Q: What does PET-OMAD-S (machine-learned potential) give for HfTaSi4 (space group F222)?
A: The cell volume per atom is 15.0 Å3/atom.

In experiments on K0.5Bi0.5TiO3 (alloy, P4mm), the optical gap is 3.01 eV (ceramic, direct-gap Tauc plot, UV-visible Tauc plot).
Q: What does PBEsol+U give for KBiTi2O6 (space group Pmm2)?
A: The calculated smallest direct gap is 3.310 eV.

Measurements on Mg0.5Zn0.5O (alloy, P63mc) find a band gap of 4.5 eV (film).
Q: What does PBE+D3 give for ordered Mg0.5Zn0.5O (space group P-4m2) (+4.5% shear strain between [100] and [001])?
A: The calculated band gap is 1.87 eV.

Task: estimate the PBEsol result for Na2MnCoAs2 (space group P-4m2) (+1.6% biaxial strain in the (110) plane) (remark: doubtful).
Answer: total magnetic moment per atom 0.26 μB per atom

In experiments on BaTiO3 (tetragonal, P4mm), the band gap is 3.2 eV.
Task: estimate the HSE06 result for orthorhombic BaTiO3.
Answer: calculated band gap 3.65 eV

Q: What does PBEsol give for NiHgF3 (space group Pm-3m)?
A: The formation enthalpy is -1.20 eV atom⁻¹.

Task: estimate the PBEsol result for a two-dimensional structure of Ge2SbScSe5 (+2% biaxial strain in its plane) (remark: doubtful).
Answer: electron affinity (EA) 4.46 eV

Task: estimate the PBEsol result for Fe3Co2 (space group Fmmm) (+2.25% biaxial strain in the (001) plane, other dimensions held).
Answer: mean density of states in a window of roughly ±0.2 eV centred on EF 1.088 states/eV per atom, near-EF spin polarization -50.54 %, largest atomic spin magnetic moment 2.501 μB, energy difference ΔE with respect to the unstrained lattice 13.57 meV atom⁻¹ and average in-plane stress (tensile positive) 9.057 GPa

Task: estimate the PBE result for SnSiGe2 (space group R3m) (+2% biaxial strain in the (0001) plane).
Answer: calculated band gap 0.00 eV

Q: What does PBEsol give for LiCuPbN2 (space group P-4m2) (at 12 GPa)?
A: The lattice parameter along the a axis is 3.649 angstrom, the lattice constant c is 4.365 angstrom, the mass density is 8.735 g/cm^3, the average nearest-neighbor distance is 2.108 angstrom, the shortest center-to-vertex distance in the Li coordination polyhedron is 2.183 angstrom and the maximum distance from Li to its first-shell neighbors is 2.211 angstrom.

Q: What does PBEsol give for InGa2P2As (space group P3m1)?
A: The Debye temperature from elastic constants is 337.9 K.

Q: What does LDA give for WMoS2Se2 (space group Cm) (-1.5% biaxial strain in the (100) plane)?
A: The directionally averaged hole effective mass (harmonic mean) is 0.905 m_e.

Task: estimate the PBEsol result for CoCdO3 (space group R-3).
Answer: total magnetic moment per atom 0.20 μB per atom

Task: estimate the LDA result for V3S4Se2 (space group P-3m1).
Answer: largest atomic spin magnetic moment 0.005 μB

Task: estimate the PBEsol result for LiScO2 (space group P41212).
Answer: total (electronic + ionic) dielectric constant 7.6

Task: estimate the r2SCAN result for Mg2PCl (space group R3m).
Answer: calculated smallest direct gap 0.684 eV

Task: estimate the LDA (VWN) result for TiTaSi2 (space group P-6m2) (+2.4% uniaxial strain along [001], other dimensions held).
Answer: mean density of states in a window of roughly ±0.2 eV centred on EF 0.480 states/eV per atom and average electron speed at the Fermi level 5.861 10⁵ m/s

Q: What does PBE give for KScFe2O4 (space group P4/mmm)?
A: The mass density is 4.192 g/cm^3, the average nearest-neighbor distance is 2.092 angstrom, the lattice parameter along the a axis is 3.826 angstrom, the lattice constant c is 7.027 angstrom and the mean distance between the potassium site and the 8 closest atoms is 2.886 angstrom.

Q: What does PBE give for SnHfSiO6 (space group P2221) (P2221 order with 100% unlike pairs)?
A: The cell volume per atom is 20.4 Å3/atom.

In experiments on ZnS (F-43m), the formation enthalpy is -206 kJ/mol (298 K, thermochemical tables).
Task: estimate the MACE-MPA-0+D3(BJ) (machine-learned potential) result for zinc-blende ZnS (space group F-43m).
Answer: formation enthalpy -0.87 eV atom⁻¹

Task: estimate the PBE result for 2H delafossite AgInO2 (-1% biaxial strain in the (0001) plane).
Answer: lattice parameter along the a axis 3.306 angstrom, lattice constant c 12.79 angstrom, mass density 6.984 g/cm^3, average nearest-neighbor distance 2.125 angstrom, shortest center-to-vertex distance in the O coordination polyhedron 2.099 angstrom and maximum distance from O to its first-shell neighbors 2.202 angstrom

Q: What does HSE06 give for ordered BaIn0.5Ga0.5O2F (space group I4/mmm)?
A: The calculated band gap is 3.31 eV.

Task: estimate the PBE+D3 result for Sn6C5Ge (space group P3m1) (at 8 GPa).
Answer: mean density of states in a window of roughly ±0.4 eV centred on EF 0.150 states/eV per atom

Task: estimate the RPBE result for LiIrF6 (space group R-3).
Answer: total magnetic moment per atom 0.25 μB per atom